rocksalt NZr, +1.2% uniaxial strain along [001] / r2SCAN meta-GGA / D(E) averaged from about 0.2 eV below to about 0.2 eV above EF 0.329 states/eV per atom / ⟨vF⟩ 10.25 10⁵ m/s / isotropically averaged Drude plasma energy 8.853 eV / free-carrier plasma energy in the ab plane 8.903 eV / c-axis Drude plasma frequency 8.752 eV / product of resistivity and electron mean free path, averaged over directions 6.735 10⁻¹⁶ Ω m² [experiment: NZr (Fm-3m): plasma energy 8.08 eV (film, Drude-Lorentz fit to a published dielectric function), plasma energy 7.35 eV (film, 295 K, Drude-Lorentz fit to published optical spectra)]
Ba2HfO6Sc (Fm-3m, #225) / HISS / D(E) averaged from about 0.2 eV below to about 0.2 eV above EF 0.527 states/eV per atom
CNTiV (P4/nmm, #129) / BEEF-vdW / D(E) averaged from about 0.2 eV below to about 0.2 eV above EF 0.553 states/eV per atom
Lu (P63/mmc, #194), +3% biaxial strain in the (11-20) plane, other dimensions held / GGA-PBEsol / D(E) averaged from about 0.2 eV below to about 0.2 eV above EF 1.772 states/eV per atom / ⟨vF⟩ 2.818 10⁵ m/s / isotropically averaged Drude plasma energy 4.071 eV / product of resistivity and electron mean free path, averaged over directions 9.912 10⁻¹⁶ Ω m² / E_strain 18.36 meV/atom / mean in-plane normal stress in the tension-positive convention 3.322 GPa
AlW2 (I4/mcm, #140) / DFT-LDA / D(E) averaged from about 0.2 eV below to about 0.2 eV above EF 0.624 states/eV per atom
Cd4SSe2Te (R3m, #160) / r2SCAN meta-GGA / D(E) averaged from about 0.2 eV below to about 0.2 eV above EF 0.135 states/eV per atom
MoV5 (Cmmm, #65) / r2SCAN+rVV10 / D(E) averaged from about 0.2 eV below to about 0.2 eV above EF 1.348 states/eV per atom
Au2Cu3In (P-6m2, #187) / r2SCAN meta-GGA / D(E) averaged from about 0.2 eV below to about 0.2 eV above EF 0.273 states/eV per atom / isotropically averaged Drude plasma energy 7.235 eV / free-carrier plasma energy in the ab plane 7.293 eV / c-axis Drude plasma frequency 7.119 eV / product of resistivity and electron mean free path, averaged over directions 10.45 10⁻¹⁶ Ω m² / ρ0λ within the basal plane 9.935 10⁻¹⁶ Ω m²
InPt2Zr (Pmmm, #47) / HSE06 hybrid DFT / D(E) averaged from about 0.2 eV below to about 0.2 eV above EF 0.398 states/eV per atom / ⟨vF⟩ 5.444 10⁵ m/s
HfMoSi (P-62m, #189) / HSE06 hybrid DFT / D(E) averaged from about 0.2 eV below to about 0.2 eV above EF 0.696 states/eV per atom / Voigt–Reuss–Hill shear modulus 92.41 GPa / VRH Young's modulus 239.3 GPa / elastic constant C11 309.0 GPa / elastic constant C12 129.0 GPa / elastic constant C13 152.3 GPa
CoLaSr (Cmcm, #63) / GGA-PBEsol (remark: doubtful: the average over energy may be far from the value at the Fermi level itself, and can even change the other way) / D(E) averaged from about 0.2 eV below to about 0.2 eV above EF 0.972 states/eV per atom
LaYP2 (P4/mmm) / WC / D(E) averaged from about 0.2 eV below to about 0.2 eV above EF 0.110 states/eV per atom
Ta5W3 (Cmmm, #65) / GGA-PBEsol / D(E) averaged from about 0.2 eV below to about 0.2 eV above EF 0.890 states/eV per atom
InTe (Fm-3m, #225) / BLYP / D(E) averaged from about 0.2 eV below to about 0.2 eV above EF 0.622 states/eV per atom / ⟨vF⟩ 7.574 10⁵ m/s
RuTa2Zr (P4mm, #99) / r2SCAN+SOC / D(E) averaged from about 0.2 eV below to about 0.2 eV above EF 0.672 states/eV per atom / ⟨vF⟩ 5.158 10⁵ m/s
Pd2PtV (P4/mmm, #123) / rSCAN / D(E) averaged from about 0.2 eV below to about 0.2 eV above EF 0.894 states/eV per atom / ⟨vF⟩ 2.837 10⁵ m/s / spin polarization ratio near the Fermi energy 68.43 % / largest atomic spin magnetic moment 1.649 μB
LaSb2Se2Y3 (Pm, #6), -1% biaxial strain in the (100) plane / HSE06 hybrid DFT / D(E) averaged from about 0.2 eV below to about 0.2 eV above EF 0.323 states/eV per atom / E_strain 1.809 meV/atom / mean in-plane normal stress in the tension-positive convention -1.053 GPa
Al2Ru3Sn (P-3m1, #164) / SCAN / D(E) averaged from about 0.2 eV below to about 0.2 eV above EF 0.590 states/eV per atom
AgPd2W (P4/mmm, #123), +1.5% biaxial strain in the (001) plane, other dimensions held / r2SCAN meta-GGA / D(E) averaged from about 0.2 eV below to about 0.2 eV above EF 0.457 states/eV per atom / ⟨vF⟩ 5.681 10⁵ m/s / E_strain 9.132 meV/atom / mean in-plane normal stress in the tension-positive convention 6.121 GPa
BaPtZn2Ge (I4mm) / r2SCAN+SOC / D(E) averaged from about 0.2 eV below to about 0.2 eV above EF 0.380 states/eV per atom
GePdSiV (Pmn21, #31), on the lattice of HfPdGeSi / r2SCAN+D3(BJ)-ATM / D(E) averaged from about 0.2 eV below to about 0.2 eV above EF 0.755 states/eV per atom / spin polarization ratio near the Fermi energy 10.25 % / largest atomic spin magnetic moment 1.859 μB
Cu3In2Ni (P-3m1, #164), +2.4% biaxial strain in the (10-10) plane, other dimensions held / HSE06 hybrid DFT / D(E) averaged from about 0.2 eV below to about 0.2 eV above EF 0.266 states/eV per atom / E_strain 12.40 meV/atom / mean in-plane normal stress in the tension-positive convention 5.270 GPa
InIr2Mg (Fm-3m, #225) / HSE06 hybrid DFT / D(E) averaged from about 0.2 eV below to about 0.2 eV above EF 0.220 states/eV per atom / ⟨vF⟩ 11.58 10⁵ m/s
AgAlHg2O4 (I-42m, #121) / GGA-PBEsol / D(E) averaged from about 0.2 eV below to about 0.2 eV above EF 0.298 states/eV per atom
Al4Ni2TaTi (Pmm2, #25), -3% uniaxial strain along [001], other dimensions held / optPBE-vdW / D(E) averaged from about 0.2 eV below to about 0.2 eV above EF 0.718 states/eV per atom / E_strain 9.866 meV/atom / σ (uniaxial, tension positive) -7.322 GPa
GaInNSb (Pm, #6) / TM (remark: doubtful) / D(E) averaged from about 0.2 eV below to about 0.2 eV above EF 0.198 states/eV per atom
PdV8 (I4/mmm, #139), at 3 GPa / r2SCAN meta-GGA / D(E) averaged from about 0.2 eV below to about 0.2 eV above EF 0.988 states/eV per atom
CMoN2Nb2 (I4/mmm, #139) / HSE06 hybrid DFT / D(E) averaged from about 0.2 eV below to about 0.2 eV above EF 0.402 states/eV per atom
CaLaSi2 (Cmcm, #63) / HSE06 hybrid DFT / D(E) averaged from about 0.2 eV below to about 0.2 eV above EF 0.400 states/eV per atom
MoSe2Te2Ti (P2/m, #10), on the lattice of HfTiSe2Te2 / r2SCAN+rVV10 / D(E) averaged from about 0.2 eV below to about 0.2 eV above EF 0.356 states/eV per atom / spin polarization ratio near the Fermi energy 67.22 % / largest atomic spin magnetic moment 1.970 μB
Ni3Pt (R-3m, #166) / PBEsol+SOC / D(E) averaged from about 0.2 eV below to about 0.2 eV above EF 1.672 states/eV per atom / largest atomic spin magnetic moment 0.700 μB / maximum absolute local orbital moment 0.065 μB
S2Se4Ti3 (P-3m1, #164), on the lattice of Ge3S2Se4 / LDA (VWN) / D(E) averaged from about 0.2 eV below to about 0.2 eV above EF 0.301 states/eV per atom